Calculated properties

Q: What does PBE0@PBE give for a sheet of As2S3?
A: The calculated direct gap E$_{g}$,dir is 2.573 eV.

Task: estimate the r2SCAN result for MgCdHfGeO$_{6}$ (R3).
Answer: average electron effective mass 0.35 mₑ

Q: What does PET-OMAD-S (machine-learned potential) give for HfTa$_{2}$Nb$_{2}$C$_{5}$ (Cm)?
A: The heat of formation is -0.75 eV per atom.

Task: estimate the PBEsol result for TiIrPd$_{2}$Si$_{4}$ (Pm) (under biaxial strain of +1% in the (001) plane).
Answer: maximum first-shell bond length around titanium 2.521 Å and out-of-plane strain ε$_{⊥}$ for the (001) orientation -1.131 %

Q: What does PBEsol give for GeSi5C6 (P3m1)?
A: The calculated VBM–CBM gap is 1.63 eV.

Task: estimate the r2SCAN result for Mn$_{2}$BiCl (P3m1) (under 3 GPa).
Answer: net spin moment 0.00 μB/atom

Q: What does PBE give for NbHfPb<sub>2</sub>O<sub>6</sub> (P4/mmm) (+1% uniaxial strain along [001], other dimensions held) (remark: doubtful: it includes the strain energy of another functional's geometry)?
A: The E$_{strain}$ is -3.668 meV/atom.

Task: estimate the PBEsol result for β-Si3N4 (P63/m) (at 6 GPa).
Answer: average electron effective mass 0.49 mₑ
When Si3N4 (amorphous) is measured, the electron mass is 0.5 m_e (film, approximate value).

Q: What does PBE+D3 give for wurtzite CdTe (P63mc)?
A: The volume per atom is 34.5 Å³/atom.
Experimentally, CdTe (F-43m) has a volume of 34.01 Å³/atom (diffraction).

Task: estimate the PBEsol result for AgNiAsCl (R3m) (under 20 GPa).
Answer: ΔV/V$_{0}$ -17.09 %

Task: estimate the PBEsol result for In$_{5}$GaN$_{3}$As$_{3}$ (Cm).
Answer: density of electronic states g(E) within roughly 0.4 eV on either side of the Fermi level 0.075 states/eV per atom

Task: estimate the PET-OMat-S (machine-learned potential) result for MnFeCo6 (Fm-3m).
Answer: volume per atom 11.0 Å³/atom